{"formula": "Mg-Ga compound MgGa", "sg": "P-6m2", "xc": "r2SCAN+SOC", "average volume per atom [Å³ per atom]": 19.3, "expt.": "MgGa (I41/a): volume 19.16 Å³/atom (diffraction)"}
{"formula": "K4BiSb3S4Se4", "sg": "Cm", "xc": "GGA-PBEsol", "average volume per atom [Å³ per atom]": 27.2}
{"formula": "Na3HClF", "sg": "C2/m", "xc": "HSEsol", "average volume per atom [Å³ per atom]": 16.2}
{"formula": "GeC3", "sg": "P-4m2", "xc": "GFN1-xTB (tight binding)", "average volume per atom [Å³ per atom]": 8.6}
{"formula": "Co-Pd-Ni compound Co3Pd2Ni3", "sg": "Pmmm", "xc": "EAM (force field)", "average volume per atom [Å³ per atom]": 12.1}
{"formula": "La3YSb3Bi", "sg": "Immm", "xc": "MACE-MPA-0 (machine-learned potential)", "average volume per atom [Å³ per atom]": 34.4}
{"formula": "Sn2SiGe4C", "sg": "Pm", "xc": "r2SCAN meta-GGA", "average volume per atom [Å³ per atom]": 22.1}
{"formula": "manganese gold carbide (Mn2AuC)", "sg": "R-3m", "xc": "GGA-PBEsol", "average volume per atom [Å³ per atom]": 11.6}
{"formula": "AlIn3B4Sb6As2", "sg": "Cm", "xc": "r2SCAN+rVV10", "average volume per atom [Å³ per atom]": 23.8}
{"formula": "HfZr2Se3Te3", "sg": "Cm", "xc": "r2SCAN+D3(BJ)", "average volume per atom [Å³ per atom]": 28.5}
{"formula": "Sr-La-Ir-Ga compound SrLaIr2Ga2", "sg": "P-3m1", "xc": "r2SCAN meta-GGA", "average volume per atom [Å³ per atom]": 23.0}
{"formula": "RbO2I", "sg": "Cmcm", "xc": "GGA-PBEsol", "average volume per atom [Å³ per atom]": 20.8}
{"formula": "KAl2NbO6", "sg": "C2/c", "xc": "GGA-PBEsol", "average volume per atom [Å³ per atom]": 14.4}
{"formula": "ordered Mo0.5W1.5O3", "sg": "R3", "xc": "r2SCAN meta-GGA", "average volume per atom [Å³ per atom]": 10.6}
{"formula": "CsRbMgMnF6", "sg": "Pmmm", "xc": "SevenNet-0+D3(BJ) (machine-learned potential)", "average volume per atom [Å³ per atom]": 15.3}
{"formula": "ScAsO4", "sg": "P21/c", "xc": "SevenNet-l3i5 (machine-learned potential)", "average volume per atom [Å³ per atom]": 10.7}
{"formula": "H2MgHgO2F2", "sg": "Pm", "xc": "DFT-LDA", "average volume per atom [Å³ per atom]": 10.0}
{"formula": "Sc4HfN4", "sg": "R-3m", "xc": "r2SCAN meta-GGA", "average volume per atom [Å³ per atom]": 12.9}
{"formula": "Fe-Co-Ga compound Fe5Co6Ga", "sg": "Immm", "xc": "GGA-PBEsol", "average volume per atom [Å³ per atom]": 11.1}
{"formula": "Hf-Ta-W compound HfTa5W6", "sg": "Immm", "xc": "PET-OMat-S (machine-learned potential)", "average volume per atom [Å³ per atom]": 17.3}
{"formula": "ordered In0.5Ga1.5S3", "sg": "P1", "xc": "GGA-PBEsol", "average volume per atom [Å³ per atom]": 22.2}
{"formula": "ordered In0.6Ga0.4P", "sg": "I-4m2", "xc": "GFN1-xTB (tight binding)", "average volume per atom [Å³ per atom]": 24.6}
{"formula": "Ag-Al compound Ag5Al", "sg": "Cmmm", "xc": "PET-MAD-S 1.6 (machine-learned potential)", "average volume per atom [Å³ per atom]": 17.0}
{"formula": "V-Pt compound VPt7", "sg": "I4/mmm", "xc": "MEAM (force field)", "average volume per atom [Å³ per atom]": 14.8}
{"formula": "W2MoS4Te2", "sg": "Cm", "xc": "HSE06+D3", "average volume per atom [Å³ per atom]": 20.1}
{"formula": "La4PtNi2Pd", "sg": "Pmm2", "xc": "HISS", "average volume per atom [Å³ per atom]": 24.6}
{"formula": "BeMg2SeS2", "sg": "Cm", "xc": "GGA-PBEsol", "average volume per atom [Å³ per atom]": 20.7}
{"formula": "Hf3Zr3GeSi2", "sg": "P-62m", "xc": "r2SCAN meta-GGA", "average volume per atom [Å³ per atom]": 19.6}
{"formula": "Ir3Co2", "sg": "R-3m", "xc": "PET-OMat-S (machine-learned potential)", "average volume per atom [Å³ per atom]": 13.2}
{"formula": "Co-Pd-Ni compound Co4PdNi", "sg": "Amm2", "xc": "r2SCAN meta-GGA", "average volume per atom [Å³ per atom]": 11.4}
{"formula": "scandium tungsten carbide (Sc2W2C3)", "sg": "C2/m", "xc": "PET-OMAD-S (machine-learned potential)", "average volume per atom [Å³ per atom]": 12.5}
{"formula": "Ti-Ir-Ga compound TiIr2Ga", "sg": "I4/mmm", "xc": "PET-MAD-S 1.6 (machine-learned potential)", "average volume per atom [Å³ per atom]": 14.4}